{"compound": "PdAg2O2", "space_group": "No. 71", "system": "(001) in-plane biaxial strain of +3.6%", "experimental value": "unstrained PdAg2O2 (Immm): volume 13.56 Å³/atom (diffraction)", "method": "DFT-r2SCAN", "average volume per atom [Å3/atom]": 14.1}
{"compound": "PtFe2O4", "space_group": "Imma", "method": "PBE+U", "average volume per atom [Å3/atom]": 12.0}
{"compound": "HgCdS2", "space_group": "No. 156", "system": "[0001] axis strained uniaxially by +2%", "method": "Stillinger-Weber (force field)", "average volume per atom [Å3/atom]": 25.2}
{"compound": "sudburyite (palladium monoantimonide)", "experimental value": "volume 20.10 Å³/atom (diffraction)", "method": "PET-OMat-S (machine-learned potential)", "average volume per atom [Å3/atom]": 21.1}